DFT results

Task: estimate the DFT (r2SCAN) result for rhombohedral Na3EuF6 in R-3.
Answer: Eu local moment 5.88 Bohr magnetons

Q: What does r²SCAN+U give for tetragonal Li4CuV5O15Cl in P4?
A: The Cu local moment is 0.71 Bohr magnetons.

Q: What does r²SCAN+rVV10 give for monoclinic Cs3Ce2PuTe6 in C2/m?
A: The Ce local moment is 1.04 Bohr magnetons and the Pu local moment is 4.97 Bohr magnetons.

Q: What does r²SCAN+U give for triclinic Mg2MnMoO6 in P1?
A: The Mn local moment is 3.40 Bohr magnetons and the Mo local moment is 0.53 Bohr magnetons.

Q: What does r²SCAN+U give for triclinic KNaNp2Br8 in P-1?
A: The Np local moment is 3.76 Bohr magnetons.

Q: What does DFT (r2SCAN) give for Na4Pu3MoN8 in Cm?
A: The Mo local moment is 0.14 Bohr magnetons.

Q: What does r²SCAN+rVV10 give for triclinic C10H8Cl2CuN2 in P-1?
A: The Cu local moment is 0.62 Bohr magnetons.

Task: estimate the r²SCAN+rVV10 result for monoclinic PuCl4 in P2/c.
Answer: Pu local moment 3.80 Bohr magnetons

Task: estimate the DFT (r2SCAN) result for orthorhombic NiCu3 in Cmmm.
Answer: Ni local moment 0.40 Bohr magnetons

Q: What does DFT (r2SCAN) give for CoNiIr in Cmcm?
A: The Co local moment is 2.05 Bohr magnetons, the Ni local moment is 0.85 Bohr magnetons and the Ir local moment is 0.69 Bohr magnetons.

Task: estimate the DFT (r2SCAN) result for orthorhombic CaY2Pt in Cmcm.
Answer: Ca local moment 0.07 Bohr magnetons, Y local moment 0.14 Bohr magnetons and Pt local moment 0.05 Bohr magnetons

Q: What does r²SCAN+rVV10 give for monoclinic Ba4AgTlI2 in P2/m?
A: The Ag local moment is 0.05 Bohr magnetons.

Q: What does DFT (r2SCAN) give for trigonal Ti3VGe2C2 in P3m1?
A: The V local moment is 0.42 Bohr magnetons.

Task: estimate the r²SCAN+U+rVV10 result for rhombohedral MnO2 in R-3m.
Answer: Mn local moment 2.70 Bohr magnetons
Experiment gives MnO2 (P42/mnm) an ordered moment of 2.34 μB (for Mn).

Q: What does DFT (r2SCAN) give for orthorhombic NiAsS in Pmn21?
A: The Ni local moment is 0.55 Bohr magnetons and the S local moment is 0.08 Bohr magnetons.

Task: estimate the DFT (r2SCAN) result for orthorhombic TlNiUS3 in Cmcm.
Answer: Ni local moment -0.70 Bohr magnetons and U local moment 1.71 Bohr magnetons